Calculated properties

compound & symmetry & system & method & remark & result & expt. \\
\hline
Ta2Pt2AlIn & P-4m2 & - & HSE06 & - & theoretical direct band gap 1.358 eV; G_VRH 85.84 GPa; Young's modulus E in the Hill approximation 223.2 GPa; elastic stiffness c11 309.2 GPa; elastic stiffness c12 108.1 GPa; elastic stiffness c13 140.2 GPa & - \\
BaYAs & I4/mmm, tetragonal & - & PET-MAD-S 1.6 (machine-learned potential) & - & minimum optical phonon frequency ω_min at the Γ point (imaginary modes negative) 63.11 cm^-1 & - \\
TiGeO4 & I-4, tetragonal & +1.5% (001) biaxial strain & DD-RSH-CAM & - & theoretical E_gap 9.42 eV & - \\
CrMoMn2Rh12 & I4/mmm & - & PBEsol & - & formation energy from the elements -0.16 eV/atom & - \\
Nb4Ga3 & P6/mmm, hexagonal & - & r2SCAN & - & bulk modulus B_0 171 GPa & - \\
RbAgF6 & R-3m, rhombohedral & - & HSE06 & doubtful: two programs disagree under PBEsol & theoretical direct band gap 3.724 eV & - \\
Ni8As2P & C2/m, monoclinic & -0.8% (001) biaxial strain & HISS & - & theoretical E_gap 0.00 eV & - \\
C2N2S3 & Pnma & on the lattice of C2N2Se3 & LDA & - & theoretical direct band gap 2.528 eV & - \\
Mg2Ni3Si Laves phase & - & [0001] axis strained uniaxially by -1% & r2SCAN & - & average DOS within approximately ±0.2 eV of the Fermi level 0.364 states/eV per atom; strain energy 1.056 meV atom⁻¹; σ (uniaxial, tension positive) -2.512 GPa & - \\
Na2MnF6 & P-31m, trigonal & collinear AFM, moments changing sign from one (0001) plane to the next & r2SCAN+rVV10 & - & mean atomic volume 12.0 Å³/atom & - \\
TiSi & Cmmm, orthorhombic & - & SG4 & - & minimum optical phonon frequency ω_min at the Γ point (imaginary modes negative) 157.0 cm^-1 & - \\
Pb2FeTaO6 & P4/mmm & -3.6% biaxial strain in the (110) plane & r2SCAN & not the ground state & total magnetic moment per atom 0.48 μB per atom & - \\
CsRbPdC2 & P3m1 & - & MACE-MPA-0 (machine-learned potential) & - & bulk modulus B_0 33 GPa & - \\
Sc2O3 & R-3, rhombohedral & - & LDA & doubtful: it includes the strain energy of another functional's geometry & energy difference ΔE with respect to the C2/m phase 12.82 meV atom⁻¹ & - \\
MgV2B6 & P6/mmm & - & PET-MAD-S 1.6 (machine-learned potential) & - & G_VRH 193.7 GPa; Young's modulus E in the Hill approximation 427.1 GPa; elastic stiffness c11 518.9 GPa; elastic stiffness c12 40.46 GPa; elastic stiffness c13 45.72 GPa; elastic stiffness c33 338.4 GPa & - \\
PbSnO3 & R-3, rhombohedral & external pressure of 6 GPa & PET-OMAD-S (machine-learned potential) & - & mean atomic volume 14.6 Å³/atom & PbSnO3 (Fd-3m) at ambient pressure: volume 15.39 Å³/atom (diffraction) \\